DFT results

formula & symmetry & system & functional & remark & result & lab value \\
\hline
CaPbHf$_{2}$O$_{6}$ & Imm2 & +3% (100) biaxial strain & r2SCAN meta-GGA & - & mean in-plane stress, positive in tension 9.041 GPa & - \\
BaPdGe$_{2}$ & R-3m & - & PET-OMat-S (machine-learned potential) & without LO-TO splitting & highest zone-center phonon 189 cm-1 & - \\
Ti3C2 & C2/m & - & HISS+SOC & - & calculated band gap 0.00 eV & - \\
ordered In$_{0.4}$Al$_{0.6}$P & I-4m2 & at p = 1 GPa & DFT-LDA & - & volume 21.6 Å³/atom & - \\
Fr$_{2}$Mn$_{2}$Br$_{5}$Cl & Amm2 & - & HSE06 hybrid DFT & not the ground state & magnetic moment 1.00 μB/atom & - \\
HfTi$_{4}$S$_{4}$Se$_{6}$ & P3m1 & uniaxial strain ∥ [1-100]: -1.2% & r²SCAN+D3(BJ) & without LO-TO splitting & highest zone-center phonon 370 cm-1 & - \\
W$_{2}$CoRh & Pmm2 & - & r2SCAN meta-GGA & - & electron-phonon coupling constant λ 0.595; electrons' mean free path at 300 K 4.996 nm & - \\
GeO2 & Cc & - & DFT (PBEsol) & without LO-TO splitting & highest zone-center phonon 963 cm-1 & GeO2 (rutile-type, P42/mnm): highest zone-centre phonon = 873 cm⁻¹ (300 K, micro-Raman spectroscopy) \\
Ba$_{4}$SrAu$_{2}$S$_{7}$O & Cm & - & HSE06 hybrid DFT & - & calculated smallest direct gap 1.140 eV & - \\
K2PtF6 & Fm-3m & - & TASK & - & electron effective mass 3.39 m_e & - \\
Ru2Pd4NiPtGe4 & I-42m & - & SevenNet-l3i5 (machine-learned potential) & - & elastic Debye temperature 207.7 K & - \\
Ag$_{3}$NbSe$_{3}$Te & R3m & - & PET-OMAD-S (machine-learned potential) & - & lowest optical phonon at the zone centre (negative if imaginary) 42.21 cm⁻¹ & - \\
CsBaCO$_{3}$F & P-6m2 & - & SevenNet-0 (machine-learned potential) & - & shear modulus (Hill average) 15.44 GPa; Young's modulus (Hill average) 40.23 GPa; elastic constant C11 60.46 GPa; elastic constant C12 28.22 GPa; elastic constant C13 16.29 GPa; elastic constant C33 63.43 GPa & - \\
Ga$_{2}$AlN$_{2}$As & P3m1 & at p = 2 GPa & DFT-LDA & - & density of states within about 0.4 eV of the Fermi level 0.138 states/eV per atom & - \\
Hg$_{2}$ZnSeTe$_{2}$ & Imm2 & at p = 1.5 GPa & HSE06 hybrid DFT & - & calculated band gap 0.44 eV & - \\
BaSn$_{2}$O$_{3}$ & C2/c & +0.75% [001]/[010] shear strain & DFT (PBEsol) & without LO-TO splitting & highest zone-center phonon 597 cm-1 & - \\